KBaAs in F-43m by N12-SX => calculated E_g 1.62 eV
Nb2Si in I4/mcm by HSE06 hybrid DFT => N(E) within ~0.2 eV of E_F 0.451 states/eV per atom
TiMoN2 in I41/amd, in the TiNbN2 lattice by r2SCAN meta-GGA => N(E) within ~0.2 eV of E_F 0.623 states/eV per atom
ScTi2Al4 in I4/mmm by DFT (PBEsol) => volume per atom 17.2 A^3/atom
BaCaN4 in C2 by WC (remark: doubtful: it includes the strain energy of another functional's geometry) => E_f -0.62 eV per atom
alpha-BeO, -2% (10-10) biaxial strain by HSE06 hybrid DFT => calculated E_g 9.88 eV [experimental value: unstrained BeO (P63mc): band gap = 10.6 eV]
L21 TiCu2Al, -0.8% (001) biaxial strain by HISS => volume per atom 13.3 A^3/atom [experimental value: unstrained TiCu2Al (Fm-3m): volume = 13.66 Å³/atom (diffraction)]
Mg2ZnP2 in P3m1 by r2SCAN meta-GGA => E_f -0.64 eV per atom